## Ag2 Cu1 Ta1 Te4 (P-42m)
r2SCAN+rVV10 results
volume per atom: 30 Å^3/atom

## rhombohedral H$_{4}$HfMg (R-3m)
PBEsol, fully quasi-harmonic results
full-QHA α$_{V}$/3 at room temperature (PBEsol): 11.1 ×10⁻⁶ K⁻¹

## CsMgInSb2 (I-4m2)
r2SCAN+rVV10 results
magnetic moment: 0.0 μ_B/atom

## orthorhombic O$_{2}$Te (I2$_{1}$2$_{1}$2$_{1}$)
r2SCAN results
volume per atom: 17 Å^3/atom
experiment: O2Te (P41212): volume 14.66 Å³/atom (diffraction)

## Rb2PdAs2 (Cmcm), temperature: 300
Boltzmann equation in PET-OMAD, on a structure that the potential relaxed and DFT didn't results
average κ$_{L}$ at room temperature (MLIP, BTE): 0.54 W/(m K)
lattice thermal conductivity (LTC) along the highest-LTC direction, MLFF-based BTE, 300 K: 0.72 W/(m K)
phonon thermal conductivity κ$_{ph}$ in the direction where it is lowest, from the Boltzmann equation with an ML potential at room temperature: 0.41 W/(m K)
κ$_{L}$,max/κ$_{L}$,min at room temperature (MLIP, BTE): 1.73
directionally averaged lattice thermal conductivity κ$_{L}$ of the isotopically pure crystal at room temperature from the phonon BTE with an ML potential: 0.54 W/(m K)
average phonon linewidth-to-frequency ratio at room temperature from the Boltzmann transport equation with a machine-learned interatomic potential: 4.8 %

## rhombohedral Al$_{16}$Li$_{6}$Pt$_{7}$ (R-3m)
r2SCAN, from the optical spectrum results
ħω_p (Drude): 4.37 eV

## tetragonal Hg$_{2}$In$_{2}$K (I4/mmm)
r2SCAN results
heat of formation: -0.2 eV atom⁻¹

## Cs2TlBiF6 (I4/m)
r2SCAN+rVV10 results
theoretical E$_{gap}$: 3.6 eV